Calculated properties

Hf₂TaSe₄Te₂ (C2/m) was studied in r²SCAN+D3(BJ), where its average volume per atom equals 26.2 Å³ per atom.
Ge₂TiSnO₆ (Fm3̄m) was studied in r²SCAN, where its average volume per atom equals 12.2 Å³ per atom.
Al₅Ga₃P₄As₄ (P1) was studied in r²SCAN, where its average volume per atom equals 17.4 Å³ per atom.
Bi₂Te₃ (bismuth telluride) (P3̄m1) was studied in GFN1-xTB (tight binding), where its average volume per atom equals 30.1 Å³ per atom. When Bi2Te3 (R-3m) is measured, the volume is 33.87 Å³/atom (diffraction).
Mn6NO (R-3) was studied in SevenNet-l3i5 (machine-learned potential) (remark: not the ground state), where its average volume per atom equals 11.7 Å³ per atom.
Within EAM (force field), Co₄Cu₃ (I4/mmm) is found to have an average volume per atom of 11.4 Å³ per atom.
Within MACE-MPA-0+D3(BJ) (machine-learned potential), SrO (strontium oxide) (Pm3̄m) (15 GPa) is found to have an average volume per atom of 13.5 Å³ per atom. As measured, SrO (Fm-3m) at ambient pressure has a volume of 17.19 Å³/atom (298 K, diffraction).
Within PET-OMAD-S+D3(BJ) (machine-learned potential), CS₂ (carbon disulfide) (Pbcn) is found to have an average volume per atom of 23.1 Å³ per atom.